Formula  Symmetry  System  Method  Remark  Result  experimental value
hexagonal lanthanum sesquioxide  P-3m1  (11-20) in-plane biaxial strain of -3%  r²SCAN  doubtful  hole effective mass mh* harmonically averaged over directions 1.703 m₀  -
Pb2SnTiO6  P4mm  -  PBEsol+U  -  CBM effective mass 0.45 m₀  -
Hf2ZrWN4  Cmmm  -  GGA-PBE  doubtful: it includes the strain energy of another functional's geometry  E_f -1.29 eV per atom  -
HfZn2Al  P4/mmm  -  PET-OMat-S (machine-learned potential)  -  atomic volume 16.5 Å3/atom  -
PtPb4  Ccce  -  LDA  -  D(E) averaged from about 0.4 eV below to about 0.4 eV above EF 0.426 states/eV per atom  -
NaCl-type caesium fluoride  -  -  PBE+SOC  -  atomic volume 28.3 Å3/atom  volume = 27.11 Å³/atom (diffraction)
MgCuAl4O8  F-43m  -1% uniaxial strain along [001]  MACE-MPA-0 (machine-learned potential)  -  strain energy per atom 0.448 meV atom⁻¹; uniaxial normal stress (compression negative) -1.452 GPa  -
Pb2TiZrO6  Amm2  -  GGA-PBEsol  without LO-TO splitting  highest Γ-point phonon frequency 787 cm^-1  -
ordered In1.5Al0.5O3  R3  -  SevenNet-l3i5 (machine-learned potential)  -  polycrystalline shear modulus in the Voigt-Reuss-Hill approximation 71.55 GPa; E_VRH 187.4 GPa; c11 293.9 GPa; c12 143.6 GPa; c13 99.94 GPa; c33 227.6 GPa  -
ordered Sn0.5Ge0.5S  P4/mmm  -  LDA  -  E_f -0.37 eV per atom  -
zinc germanium dinitride  R3m  -  PET-MAD-S 1.6 (machine-learned potential)  -  E_f -0.19 eV per atom  -
Sc2Se2Te  -  2D slab  HSE  -  valence band maximum below the vacuum level 5.97 eV  -
PdNiGe2  P21/m  -  LDA  -  E_f -0.44 eV per atom  -
NbCrN2  P3m1  -  r²SCAN  -  total magnetic moment per atom 0.37 Bohr magnetons per atom  -
L12 Cu3Ag  Pm-3m  -2% biaxial strain in the (001) plane  r²SCAN  -  lowest optical phonon frequency at Γ (imaginary shown as negative) 113.5 cm^-1  -
Fe7Co  C2/m  -1.5% uniaxial strain along [001]  EAM (force field)  -  atomic volume 11.5 Å3/atom  -